Computed values

formula  space group  system  functional  result  observed
rhombohedral TiSiC₂  R3m  +2% biaxial strain parallel to (0001)  SCAN+rVV10  E(ε) − E(0) 11.65 meV atom⁻¹; mean in-plane stress (negative in compression) 7.781 GPa  -
CsPbBr3  Cmcm  +3.6% biaxial strain in the (010) plane  r2SCAN  lattice parameter a 4.673 Å; b lattice parameter 13.98 Å; cell parameter along the c axis 12.03 Å; crystal density 4.902 g/cm^3; mean nearest-neighbour distance 3.199 Å; d_min(Br–first shell) 3.072 Å  unstrained CsPbBr3 (orthorhombic, Pnma): density 4.87 g/cm³ (300 K)
MgLu3C  Pm-3m  on the lattice of MgY3C  LAK  DOS within ~0.2 eV of EF 0.724 states/eV per atom  -
Pt2Mo-type VNi₂  Immm  -  GAM  mean atomic volume 11.5 Å^3/atom  volume 11.57 Å³/atom (diffraction)
CuAu2AgIn  P3m1  -  HSE06  minimum optical phonon frequency ω_min at the Γ point (imaginary modes negative) 41.86 1/cm  -
orthorhombic Hf₅Au  Cmmm  -  HSE06  mean atomic volume 21.5 Å^3/atom  -
trigonal Ga₃Al₃N₂Sb₄  P3m1  -  r2SCAN  DOS within ~0.4 eV of EF 0.187 states/eV per atom  -
InAl4P2As3  R3m  -  PET-OMat-S (machine-learned potential)  mean atomic volume 23.5 Å^3/atom  -
tetragonal Ba₂CuO₂F₂  I4/mmm  -  WC  mean atomic volume 15.8 Å^3/atom  -
TiNb2Al  P42/mmc  -  PBEsol  E_f -0.20 eV atom⁻¹  -
cubic InN  -  +1.2% biaxial strain parallel to (001)  GFN1-xTB (tight binding)  E(ε) − E(0) 1.644 meV atom⁻¹; mean in-plane stress (negative in compression) 1.247 GPa  -
AlB2P3  P3m1  -1.5% uniaxial strain along [0001]  HSE06  lattice parameter a 3.402 Å; cell parameter along the c axis 8.465 Å; crystal density 2.770 g/cm^3; mean nearest-neighbour distance 2.010 Å; d_min(Al–first shell) 2.220 Å; maximum distance from Al to its first-shell neighbors 2.338 Å  -